First-principles data

With r2SCAN+rVV10, we obtain for cubic Pd3Se4 (space group Fd-3m) a net spin moment of 0.00 μB per atom.
Calculations on interstitial H in CaCu4Zn8 (space group I4/mmm) with r2SCAN yield a binding energy E_b of one inserted H atom of -0.32 eV, a relaxation volume of one H interstitial of 2.4 Å³ and a change in total magnetization of the cell upon insertion of one H atom of 0.00 μB.
Calculations on CdMo6Se8 (space group R-3) with r2SCAN yield a ρ of 6.95 g cm⁻³, a decomposition energy ΔE_d (compound minus competing phases) of 31 meV per atom, an E_coh per atom of 4.26 eV per atom and a total DOS at the Fermi energy of 0.65 per eV per atom.
With derived from HSE06, and from the study of doping limits (r2SCAN, against HSE06's band edges), we obtain for monoclinic AlCuTeSe (space group Cc) a separation of the n-type and p-type Fermi-level pinning energies of 1.11 eV.
With r2SCAN, we obtain for Ti3Ge (space group P42/n) a max. atomic moment of 0.67 μB, a saturation magnetic polarisation J_s of 0.00 T, an absolute spin polarisation at the Fermi level of 0.00 % and a lowest energy among non-FM spin configurations, referenced to FM of -32 meV per magnetic atom.
Calculations on tetragonal bismuth copper oxyselenide (space group P4/nmm) with HSE06 with spin-orbit coupling where it matters, at 300 K yield a HSE06 density-of-states hole mass m_dh of 2.75 m₀.
Calculations on hexagonal ZIS (space group P-3m1) with r2SCAN+rVV10 yield a donor level depth E_C − E_D (hydrogenic model) of 31.4 meV, a donor Bohr radius of 22.0 Å and a static relative permittivity ε_r screening a point charge of 10.4.
Calculations on orthorhombic BiBaSe3 (space group P212121) with HSE06 with spin-orbit coupling where it matters, at 300 K yield a HSE06 density-of-states hole mass m_dh of 1.53 m₀.
Calculations on U2Pt2Sn (space group P42/mnm) with r2SCAN yield a mean atomic volume of 22.6 Å³ per atom.
With r2SCAN, we obtain for TiPt5Si (space group P4/mmm) a ρ of 16.40 g cm⁻³, a decomposition energy ΔE_d (compound minus competing phases) of -29 meV per atom, an E_coh per atom of 6.29 eV per atom and a total DOS at the Fermi energy of 0.20 per eV per atom.
With r2SCAN+rVV10, we obtain for monoclinic dibromodichlorosilane (space group C2/c) a formation energy of -1.19 eV per atom.
With r2SCAN, we obtain for a neutral O vacancy in monoclinic IrRhCa2O6 (space group P21/c) (O-rich) a defect formation enthalpy ΔH_f of 3.48 eV.
With r2SCAN (on a learned potential's structures, which DFT didn't relax again where its forces were small, with any size correction from that potential's own relaxations), we obtain for monoclinic Y2Ba2O5 (space group C2/m) an oxygen vacancy migration energy for three-dimensional diffusion of 1.37 eV.
With r2SCAN, we obtain for the (211) surface of tetragonal NbRuSr2O6 (space group I4/m) a surface energy σ of 1.46 J m-2.
With HSE06, we obtain for cubic Sc3AsTe3 (space group Pm-3m) a calculated electronic band gap of 0.00 eV.
Calculations on monoclinic In5Rh2 (space group C2/m) with r2SCAN yield a compression modulus of 95 GPa.
Calculations on rhombohedral Bi3YO6 (space group R-3) with r2SCAN, of the electrons alone, at long wavelengths yield a refractive index of 2.259 and a birefringence of 0.101.
With r2SCAN, we obtain for Ba3Ru2IrO9 (space group R-3m) a ρ of 7.55 g cm⁻³, a decomposition energy ΔE_d (compound minus competing phases) of -11 meV per atom, an E_coh per atom of 5.41 eV per atom and a total DOS at the Fermi energy of 0.19 per eV per atom.
With r2SCAN, we obtain for Mg15ZrSi16O48 (space group Cmm2) a compression modulus of 216 GPa.
Calculations on the (311) surface of cubic Ir2Zr4N (space group Fd-3m) with r2SCAN yield a surface energy σ of 2.18 J m-2.
With r2SCAN, we obtain for the (001) surface of orthorhombic strontium hafnate (space group Pnma) (on: cation) (remark: with the H2O split) a H2O adsorption energy at a metal or metalloid cation site of -2.30 eV and a CO adsorption energy minus H2O adsorption energy on a metal/metalloid cation of 1.81 eV.
With r2SCAN+rVV10, we obtain for double perovskite barium indium niobate a ρ of 6.77 g cm⁻³, a decomposition energy ΔE_d (compound minus competing phases) of -68 meV per atom and an E_coh per atom of 6.08 eV per atom.
With HSE06, we obtain for orthorhombic potassium ruthenate (space group Pnma) a calculated direct band gap of 2.66 eV and a calculated E_gap with SO coupling of 2.65 eV.
With r2SCAN, we obtain for tetragonal ordered InAs0.5P0.5 (space group P-4m2) a minimum swap energy ΔE_swap over pairs of unlike atoms of 3.20 eV.
With r2SCAN+rVV10, we obtain for the (001) surface of SnIr2O6 (space group C2/m) a surface energy σ of 1.37 J m-2.
With r2SCAN+rVV10, we obtain for hexagonal BiSc2Te (space group P63/mmc) (no spin) a ρ of 6.78 g cm⁻³, an E_coh per atom of 4.48 eV per atom and a total DOS at the Fermi energy of 0.655 per eV per atom.
Calculations on orthorhombic GaDy3O6 (space group Cmc21) with r2SCAN yield a mean atomic volume of 13.2 Å³ per atom. In the lab, GaDy3O6 (Cmc21) shows a volume of 13.43 Å³/atom (diffraction).
With r2SCAN, we obtain for orthorhombic CuHf (space group Cmcm) a net spin moment of 0.00 μB per atom.
Calculations on Sc5Pt2Sb (space group I4/mcm) with PBEsol yield a compression modulus of 89 GPa.
With HSE06, we obtain for tetragonal Zn2GeTe4 (space group I-4) a calculated electronic band gap of 1.14 eV.
Calculations on KScHBP2O9 (space group P-1) with r2SCAN yield a compression modulus of 58 GPa.
Calculations on rhombohedral NbCuO3 (space group R3c) with HSEsol yield a formation energy of -2.05 eV per atom.